rhombohedral Ca₄N₂ClI (R3̄m, No. 166), +1.2% (112̄0) biaxial strain
functional: HSE06 hybrid DFT
computed direct band gap: 3.355 eV
energy relative to the unstrained structure: 2.272 meV per atom
average in-plane normal stress (+ tensile, − compressive): 1.421 GPa

monoclinic CaClI (C2/m, No. 12)
functional: PBEsol+D3
Voigt–Reuss–Hill shear modulus: 6.48 GPa
Young's modulus (Voigt–Reuss–Hill average): 17.44 GPa
Poisson's ratio (Hill): 0.346

orthorhombic In₂PdClBr₃ (Amm2, No. 38)
functional: r2SCAN meta-GGA
computed energy gap: 0.17 eV

cubic GdMnCo₄ (F4̄3m, No. 216)
functional: GGA-PBEsol
remark: not the ground state
lowest Γ-point phonon frequency excluding acoustic modes (imaginary reported as negative): 132.7 1/cm

m-hafnia, uniaxial [001] strain of +1%
functional: r2SCAN meta-GGA
a-axis length: 5.093 Å
b-axis lattice constant: 5.138 Å
unit-cell edge length c: 5.322 Å
calculated density: 10.18 g/cc
mean nearest-neighbour (NN) spacing: 2.063 Å
distance from oxygen to the closest atom in its first coordination shell: 2.029 Å
expt.: HfO2 (P21/c): a = 5.117, b = 5.175, c = 5.291 Å (on the paper's own axes); unstrained HfO2 (monoclinic, baddeleyite type, P21/c): density 10.108 g/cm³ (298 K, X-ray density)

ZrTaAs2 (P-6m2)
functional: DFT-LDA
remark: doubtful: it includes the strain energy of another functional's geometry
formation energy from the elements: -0.75 eV atom⁻¹

orthorhombic ordered Si₀.₅Ge₀.₅ (Pmma, No. 51), +1.5% (010) biaxial strain
functional: Tersoff (force field)
energy relative to the unstrained structure: 5.547 meV per atom
average in-plane normal stress (+ tensile, − compressive): 2.717 GPa

cubic LuNi₄Al (F4̄3m, No. 216)
functional: HSE06 hybrid DFT
remark: without LO-TO splitting
highest phonon wavenumber at q = 0 (without LO–TO splitting): 351 1/cm